r2SCAN+rVV10 gives NiIrCl₆ [P3̄1c, no. 163] a rigidity modulus of 16 GPa and an elastic modulus (E) of 40 GPa.
RPBE gives the (100) surface of MgPdIn3 [P21/c] (remark: on the second side of (100), next to In and Mg) a RPBE energy barrier for dissociative chemisorption of N₂(g) of 3.84 eV, a RPBE energy of N₂ fragments coadsorbed on neighboring sites of 2.55 eV and an ETS for N₂ dissociation in RPBE of 3.838 eV.
r2SCAN+rVV10 predicts that Hf₃C₂O [C2/m, no. 12] has a rigidity modulus of 165 GPa and an elastic modulus (E) of 401 GPa.
DFT-r2SCAN gives Mg₃CuAu₄ [P4/mmm, no. 123] a bulk modulus B of 104 GPa.
an optimally tuned hybrid (PBE-based, with a spin-orbit correction) gives MgZn3Te4 [I-42m] a calculated energy difference ΔEg between the smallest direct and fundamental band gaps using the optimally tuned (OT) hybrid of 0.00 eV.
RPBE gives a (101) slab of BaSrSb₃ [Pnna, no. 52] an adsorption energy of atomic nitrogen at the GGA-RPBE level of 0.83 eV.
Experiment gives CrSb2 (Pnnm) an ordered moment of 1.94 μB (for Cr, by neutron diffraction). Experiment gives CrSb2 (I4/mcm) a saturation moment per atom of 0.4 μB (saturation moment). DFT-r2SCAN gives CrSb₂ [Pnnm, no. 58] a largest atom-resolved magnetic moment of 3.10 Bohr magnetons, a net magnetization of 0.00 T, a magnitude of the spin polarisation of the Fermi-level density of states of 0.00 % and an E(lowest non-FM order) − E(FM) of -71 meV per magnetic atom.
DFT-r2SCAN predicts that a neutral nitrogen monovacancy in Ti₂ON₂ [P1, no. 1] (N-rich) has a ΔEf of 2.0 eV.
DFT-HSE06 gives GdICl₂ [P2₁/m, no. 11] a calculated direct gap Eg^dir of 3.46 eV.
DFT (LDA) gives a (031) slab of Cu₅Au₆ [Immm, no. 71] a work function of 5.2 eV.
r2SCAN+rVV10 predicts that CsPrZnSe₃ [Cmcm, no. 63] has a density of 5.05 g cm⁻³ and an E_hull (compound itself excluded from the hull) of -3 meV/atom.
DFT-r2SCAN gives a neutral mercury monovacancy in Hg₃SeS₂ [C2, no. 5] a ΔM_tot per vacancy of 0.00 Bohr magnetons.
DFT-r2SCAN gives a neutral N vacancy in W5N6 [P63/mcm] (N-rich) a ΔEf of 1.7 eV.
DFT-r2SCAN gives ScHf₄TaGe₄ [P4/m, no. 83] a largest atom-resolved magnetic moment of 0.15 Bohr magnetons, a net magnetization of 0.05 T and a magnitude of the spin polarisation of the Fermi-level density of states of 12 %.
DFT-r2SCAN gives a carbon interstitial defect in Fe₁₄AlGe [Cmmm, no. 65] a binding energy of an extra carbon atom to the host lattice of -0.59 eV, a lattice volume expansion due to a single carbon interstitial of 5.2 Å3 and a Δμ_tot of the cell upon incorporation of a single C atom of -0.60 Bohr magnetons.
DFT-r2SCAN gives a (102) slab of Pt₂Cu [Pnma, no. 62] (remark: on (102), with the saddle 0.78 eV below the gas) a DFT-r2SCAN reaction barrier for H₂S dissociation starting from the free molecule and clean surface of 0.00 eV.